Computed values

[HISS+SOC] BaSrSi(100) surface (space group Pnma), 4.2 Å thick: computed smallest direct gap = 0.619 eV
[DFT-LDA] Rb2AuCuTe2, (100) film, about 8 Å thick (on the ordered crystal's own axes), with Tl for the outermost Rb: computed smallest direct gap = 0.321 eV
[HSE06+D3] CuP2BiSe6 (space group R-3): computed smallest direct gap = 2.348 eV [observed: CuP2BiSe6 (P-31c): band gap 1.2 eV (powder, 295 K, diffuse reflectance)]
[HSE06 hybrid DFT] PbCdSn2Te4(010) surface (space group C2/m), 8.8 Å thick: computed smallest direct gap = 0.903 eV